- (C4N2Cl4)(Cl2) (space group P-1, triclinic): r2SCAN+D4 formation enthalpy -0.06 eV per atom
- Er3Ni2Ga2Si2 (space group Amm2): r2SCAN meta-GGA (remark: 4f moments left out) net spin moment 0.00 Bohr magnetons per atom
- RbGdS2 (space group R-3m, rhombohedral): DFT (PBE) calculated band-gap energy 1.95 eV; vs lab value: RbGdS2 (R-3m): band gap 3.86 eV (doped, band edge in photoluminescence excitation)
- LiIn5Se4S4 (space group F-43m, cubic): r2SCAN+rVV10 shear modulus 21.8 GPa, E 58.5 GPa
- Hf2Sn3O10 (space group C2/m, monoclinic): r2SCAN meta-GGA calculated density 7.92 g cm⁻³, decomposition energy (negative if stable) 75 meV per atom, cohesive energy of the solid 5.96 eV per atom
- Sm3CBi (space group Pm-3m), no spin: r2SCAN meta-GGA formation enthalpy -0.63 eV per atom
- Ba2CaTeO6 (space group Fm-3m, cubic): DFT (PBE) net spin moment 0.00 Bohr magnetons per atom
- Ni3Zn (space group P63/mmc, hexagonal): r2SCAN meta-GGA net spin moment 0.38 Bohr magnetons per atom
- lutetium(III) iodide (space group R-3, rhombohedral): DD-RSH-CAM with spin-orbit coupling calculated band-gap energy 4.65 eV; vs lab value: band gap 4.2 eV
- K3Fe2Si2O8 (space group P-4): DFT (PBE) formation enthalpy -2.02 eV per atom
- Ag3SbO4 (space group P2/c): HSE06 hybrid DFT volume per atom 14.1 Å³/atom
- Rh4Pt4In2P (space group P4/mmm, tetragonal): r2SCAN meta-GGA shear modulus 76 GPa, E 204 GPa
- LuAlO3 (space group R-3c): HSE06 hybrid DFT volume per atom 9.9 Å³/atom
- AlVF6 (space group R-3, rhombohedral): r2SCAN+U (remark: the magnetic order is undecided) largest atomic magnetic moment 1.55 Bohr magnetons, net magnetization 0.25 T, energy change from FM to the most stable non-FM ordering 0.0 meV per magnetic atom
- Cs2P3 (space group R-3c): r2SCAN+rVV10 calculated density 3.48 g cm⁻³, decomposition energy (negative if stable) 19 meV per atom, cohesive energy of the solid 3.04 eV per atom
- EuB2O3F2 (space group Pmn21, orthorhombic): r2SCAN meta-GGA calculated min. direct gap 2.85 eV
- Th2CTe2 (space group R-3m, rhombohedral): r2SCAN+rVV10 net spin moment 0.00 Bohr magnetons per atom
- Ho2Hg (space group Pnma, orthorhombic): r2SCAN meta-GGA (remark: 4f moments left out) net spin moment 0.00 Bohr magnetons per atom
- Cs3LaBi2 (space group Ibam, orthorhombic): r2SCAN meta-GGA net spin moment 0.00 Bohr magnetons per atom
- Lu2OsCl2 (space group R-3m, rhombohedral), nonmagnetic calculation: r2SCAN+rVV10 calculated density 9.24 g cm⁻³, cohesive energy of the solid 5.41 eV per atom, total density of states (TDOS) at EF 0.564 per eV per atom
- ZrRuCl8 (space group P-1, triclinic): r2SCAN+rVV10 calculated band-gap energy 0.76 eV
- Cr2VMoO8 (space group C2, monoclinic): r2SCAN+U largest atomic magnetic moment 2.37 Bohr magnetons, net magnetization 0.66 T
- AgGaSnSe4 (space group I-4, tetragonal): HSEsol formation enthalpy -0.49 eV per atom
- wurtzite zinc(II) oxide: HSE06 hybrid DFT calculated min. direct gap 2.51 eV, calculated density 5.66 g cm⁻³, decomposition energy (negative if stable) -961 meV per atom; vs lab value: band gap 3.37 eV (powder, 10 K, photoluminescence), density 5.66 g/cm³ (zincite, 293 K)
- GaCrWO6 (space group Pbcn, orthorhombic): r2SCAN+U formation enthalpy -2.22 eV per atom
- Be4BN (space group I41/amd, tetragonal): r2SCAN meta-GGA net spin moment 0.00 Bohr magnetons per atom
- FeTiO3 (space group P42/nmc): r2SCAN+U calculated density 4.92 g cm⁻³, decomposition energy (negative if stable) 86 meV per atom; vs lab value: FeTiO3 (ilmenite, R-3): density 4.7 g/cm³ (from specific gravity)
- HgZnGeS4 (space group I-4): DFT (PBEsol) net spin moment 0.00 Bohr magnetons per atom
- Ra2BaBr6 (space group P-62m, hexagonal): HSE06 hybrid DFT calculated min. direct gap 4.94 eV
- Rb2HgCoF6 (space group Fm-3m, cubic): r2SCAN+U largest atomic magnetic moment 2.62 Bohr magnetons, net magnetization 0.00 T, energy change from FM to the most stable non-FM ordering -8.8 meV per magnetic atom
- barium silicofluoride (space group R-3m, rhombohedral): PBE0 calculated min. direct gap 10.82 eV, calculated density 4.36 g cm⁻³, decomposition energy (negative if stable) -122 meV per atom; vs lab value: density 4.279 g/cm³
- K2PdP2 (space group Cmcm, orthorhombic): r2SCAN+rVV10 formation enthalpy -0.62 eV per atom